Computed values

According to DFT (r2SCAN), AlNi4Ti (space group F-43m) (-2.4% biaxial strain in the (001) plane, other dimensions held) has a density of states within about 0.2 eV of the Fermi level of 0.745 states/eV per atom, an energy relative to the unstrained cell of 20.98 meV/atom and a mean in-plane stress, positive in tension of -11.97 GPa.
At the rSCAN level, BiGaInI (space group P6_3mc) (remark: doubtful) shows a density of states within about 0.2 eV of the Fermi level of 0.070 states/eV per atom.
At the LDA (VWN) level, Sc2BN3 (space group P-3m1) shows a density of states within about 0.2 eV of the Fermi level of 0.016 states/eV per atom.
According to r2SCAN+rVV10, NiCo3Fe4 (space group Im-3m) has a density of states within about 0.2 eV of the Fermi level of 0.787 states/eV per atom, a spin polarisation near the Fermi level of -66.01 % and a largest spin moment on one atom of 3.082 μB.
At the DFT (PBEsol) level, beta-niobium subnitride shows a density of states within about 0.2 eV of the Fermi level of 0.387 states/eV per atom.
At the DFT (PBE) level, Na2Ti2Sb2O (space group I4/mmm) (+3.6% biaxial strain in the (110) plane, other dimensions held) shows a density of states within about 0.2 eV of the Fermi level of 0.512 states/eV per atom, a spin polarisation near the Fermi level of -4.67 %, a largest spin moment on one atom of 0.224 μB, an energy relative to the unstrained cell of 15.67 meV/atom and a mean in-plane stress, positive in tension of 3.251 GPa.
At the DFT (PBE) level, In6SrBa (space group Fm-3m) (remark: doubtful) shows a density of states within about 0.2 eV of the Fermi level of 0.578 states/eV per atom.
At the WC level, nickel (Ni) (space group Fm-3m) shows a density of states within about 0.2 eV of the Fermi level of 1.620 states/eV per atom, a mean Fermi velocity of 2.911 10⁵ m/s, a spin polarisation near the Fermi level of -78.86 % and a largest spin moment on one atom of 0.642 μB. As measured, it has an ordered moment of 0.62 μB (for Ni, neutron scattering).
According to DFT (LDA), Pb2Sn2Se3Te3 (space group Cm) has a density of states within about 0.2 eV of the Fermi level of 0.415 states/eV per atom.
According to DFT (LDA), Ni2FeGe (space group P4/mmm) (+1% biaxial strain in the (001) plane) (remark: not the ground state) has a density of states within about 0.2 eV of the Fermi level of 0.858 states/eV per atom, a mean Fermi velocity of 1.905 10⁵ m/s, a spin polarisation near the Fermi level of -68.06 % and a largest spin moment on one atom of 2.080 μB.
According to DFT (r2SCAN), SnCu2Ag (space group Pm) has a density of states within about 0.2 eV of the Fermi level of 0.235 states/eV per atom.
At the DFT (PBE) level, WReS2Se2 (space group P3m1) shows a density of states within about 0.2 eV of the Fermi level of 0.481 states/eV per atom.
According to optB86b-vdW, ZnNi2TiSr (space group Amm2) (+2% biaxial strain in the (001) plane, other dimensions held) has a density of states within about 0.2 eV of the Fermi level of 0.939 states/eV per atom.
According to DFT (PBE), rutile-type tungsten(IV) oxide (-1.2% biaxial strain in the (001) plane) has a density of states within about 0.2 eV of the Fermi level of 0.265 states/eV per atom, an energy relative to the unstrained cell of 6.764 meV/atom and a mean in-plane stress, positive in tension of -7.950 GPa.
At the SCAN level, TaN (space group P63/mmc) (-1.5% biaxial strain in the (11-20) plane, other dimensions held) shows a density of states within about 0.2 eV of the Fermi level of 0.146 states/eV per atom.
At the DFT (r2SCAN) level, NiIr2Si6 (space group Immm) shows a density of states within about 0.2 eV of the Fermi level of 0.239 states/eV per atom.
According to DFT (LDA), NbTiCN (space group R3m) (+3.38% shear strain between [1-100] and [0001]) has a density of states within about 0.2 eV of the Fermi level of 0.333 states/eV per atom, an energy relative to the unstrained cell of 8.270 meV/atom and a shear stress of 7.812 GPa.
At the rev-vdW-DF2 level, TiS2 (space group P63mc) shows a density of states within about 0.2 eV of the Fermi level of 0.144 states/eV per atom.
According to LAK, TaNb2HfC4 (space group R3m) (on the lattice of HfNb2VC4) has a density of states within about 0.2 eV of the Fermi level of 0.264 states/eV per atom.
At the DFT (PBE) level, RhPtAl2 (space group P4/mmm) shows a density of states within about 0.2 eV of the Fermi level of 0.412 states/eV per atom, a mean Fermi velocity of 6.019 10⁵ m/s, an elastic constant C11 of 200.1 GPa, an elastic constant C12 of 214.4 GPa, an elastic constant C13 of 145.7 GPa and an elastic constant C33 of 304.5 GPa.
According to DFT (LDA), Sn3Ag2 (space group P-3m1) has a density of states within about 0.2 eV of the Fermi level of 0.450 states/eV per atom.
At the DFT (PBE) level, PtFe2 (space group I4/mmm) shows a density of states within about 0.2 eV of the Fermi level of 0.886 states/eV per atom, a mean Fermi velocity of 3.401 10⁵ m/s, a spin polarisation near the Fermi level of -70.02 % and a largest spin moment on one atom of 2.756 μB.
At the DFT (r2SCAN) level, Pb2CuCdO4 (space group P4/mmm) shows a density of states within about 0.2 eV of the Fermi level of 0.103 states/eV per atom.
According to PW91, MoTiN2 (space group P-3m1) (remark: doubtful) has a density of states within about 0.2 eV of the Fermi level of 0.296 states/eV per atom and a mean Fermi velocity of 3.301 10⁵ m/s.
At the RPBE level, Bi2NiZn (space group P-3m1) shows a density of states within about 0.2 eV of the Fermi level of 0.453 states/eV per atom and a mean Fermi velocity of 6.180 10⁵ m/s.
According to DFT (PBEsol), AgZr (space group R-3m) has a density of states within about 0.2 eV of the Fermi level of 1.022 states/eV per atom, a mean Fermi velocity of 4.058 10⁵ m/s, a shear modulus (Hill average) of 22.46 GPa, a Young's modulus (Hill average) of 62.86 GPa, an energy relative to the P4/nmm structure of 214.4 meV/atom and a Poisson's ratio (Hill average) of 0.400.
At the WC level, CrTiC (space group R3m) shows a density of states within about 0.2 eV of the Fermi level of 0.828 states/eV per atom and a mean Fermi velocity of 2.384 10⁵ m/s.
At the DFT (PBEsol) level, titanium(II) selenide (TiSe) (space group Pnma) (+2.4% uniaxial strain along [100], other dimensions held) shows a density of states within about 0.2 eV of the Fermi level of 0.533 states/eV per atom, an energy relative to the unstrained cell of 4.904 meV/atom and a uniaxial stress, positive in tension of 4.140 GPa.
At the rev-vdW-DF2 level, Sn4SiGe5 (space group Imm2) (+3% uniaxial strain along [010]) shows a density of states within about 0.2 eV of the Fermi level of 0.123 states/eV per atom, an energy relative to the unstrained cell of 5.237 meV/atom and a uniaxial stress, positive in tension of 1.966 GPa.
According to rev-vdW-DF2, CaCu5-type LaCo5 (space group P6/mmm) has a density of states within about 0.2 eV of the Fermi level of 1.635 states/eV per atom, a spin polarisation near the Fermi level of -79.38 % and a largest spin moment on one atom of 1.427 μB. Experimentally, it has an ordered moment of 1.6 μB (for Co, 293 K, time-of-flight neutron powder diffraction).
According to DFT (PBEsol), Ni5Pd3 (space group P2/m) (+1.5% shear strain between [100] and [010]) has a density of states within about 0.2 eV of the Fermi level of 1.601 states/eV per atom, a spin polarisation near the Fermi level of -75.59 %, a largest spin moment on one atom of 0.772 μB, an energy relative to the unstrained cell of 0.902 meV/atom and a shear stress of 1.583 GPa.
According to DFT (PBEsol), C15 Mn2Zr has a density of states within about 0.2 eV of the Fermi level of 1.090 states/eV per atom, a spin polarisation near the Fermi level of 37.12 % and a largest spin moment on one atom of 0.796 μB.